DFT results

rock-salt scandium arsenide; a learned potential, at 300 K with vibrations, on a structure that the potential relaxed and DFT didn't; finite-temperature volume V at 300 K (MLIP, vibrations included) 20.38 Å³/atom; vs observed: volume 20.39 Å³/atom (diffraction)
B1 Sn3 Zr5 (P63/mcm, no. 193); a learned potential, at 300 K with vibrations, on a structure that the potential relaxed and DFT didn't; finite-temperature volume V at 300 K (MLIP, vibrations included) 20.08 Å³/atom
Al1 Au1 Hf1 (Pnma, no. 62); a learned potential, at 300 K with vibrations, on a structure that the potential relaxed and DFT didn't; finite-temperature volume V at 300 K (MLIP, vibrations included) 17.94 Å³/atom
B1 Mg1 Pd6 Sn1 (P4/nmm, no. 129); a learned potential, at 300 K with vibrations, on a structure that the potential relaxed and DFT didn't; finite-temperature volume V at 300 K (MLIP, vibrations included) 14.70 Å³/atom